Simulation summary

Formula & Space group & Case & Theory & Remark & Result & experimental value \\
\hline
HfZrSn2S8 (hafnium zirconium tin sulfide) & C2/m & (001) plane strained biaxially by +1.2% & SevenNet-l3i5 (machine-learned potential) & - & V/N 25 Å³/atom & - \\
PtRhNiAl3 intermetallic & P4mm & - & SevenNet-l3i5 (machine-learned potential) & - & V/N 14 Å³/atom & - \\
orthorhombic WB & - & (001) plane strained biaxially by -1.2% & N12 & - & density of states within about 0.2 eV of the Fermi energy 0.392 states/eV per atom; average Fermi velocity 6.573 10⁵ m/s; elastic strain energy 5.619 meV atom⁻¹; average in-plane stress (tensile positive) -7.121 GPa & - \\
CuFe2CoNi & P4mm & - & r2SCAN meta-GGA & - & density of states within about 0.2 eV of the Fermi energy 0.686 states/eV per atom; spin polarization P close to the Fermi level -61.06 %; largest on-site spin moment 2.913 Bohr magnetons & - \\
PdPtAu7 intermetallic & P-31m & - & EAM (force field) & - & bulk modulus K 172 GPa & - \\
C3H3N7O3 & P-1 & (100) plane strained biaxially by +0.8% & CAM-B3LYP & - & calculated direct band gap 7.525 eV & - \\
MgTi2O4 & Fd-3m & - & DFT-LDA & doubtful: it includes the strain energy of another functional's geometry & enthalpy of formation -3.2 eV/atom & - \\
PtB (platinum boride) & I41/amd & - & r2SCAN-L & doubtful: it includes the strain energy of another functional's geometry & enthalpy of formation 0.2 eV/atom & - \\
PbNiBiF (lead nickel bismuth fluoride) & P4/nmm & uniaxial [001] strain of -0.75% & r2SCAN meta-GGA & doubtful: the k-mesh, or the interpolation on it, may be too coarse & density of states within about 0.2 eV of the Fermi energy 0.613 states/eV per atom & - \\
Li2CdTl intermetallic & F-43m & - & DFT-LDA & - & density of states within about 0.2 eV of the Fermi energy 0.243 states/eV per atom; average Fermi velocity 11.29 10⁵ m/s & - \\
CaTlO6I & P312 & - & HSE06 hybrid DFT & - & calculated direct band gap 3.496 eV; shear modulus (VRH average) 40.31 GPa; Hill-averaged Young's modulus 105.5 GPa; C11 201.2 GPa; C12 114.0 GPa; C13 46.19 GPa & - \\
β-CsSnBr3 & - & - & HSE06 hybrid DFT & - & V/N 40 Å³/atom & - \\
BaZn2As2 & P-3m1 & +2% biaxial strain in the (0001) plane & PET-OMAD-S (machine-learned potential) & - & V/N 24 Å³/atom & unstrained BaZn2As2 (Pnma): volume = 23.19 Å³/atom (diffraction) \\
Ca2TeF2 & P-3m1 & -1% biaxial strain in the (11-20) plane & DFT-LDA & - & calculated direct band gap 1.421 eV & - \\
Hf3Pd4Si4 (hafnium palladium silicide) & Immm & - & r2SCAN meta-GGA & doubtful: the average over energy may be far from the value at the Fermi level itself, and can even change the other way & density of states within about 0.4 eV of the Fermi energy 0.300 states/eV per atom & - \\
Al5PAs4 & R-3m & - & DFT (PBEsol) & - & enthalpy of formation -0.3 eV/atom & - \\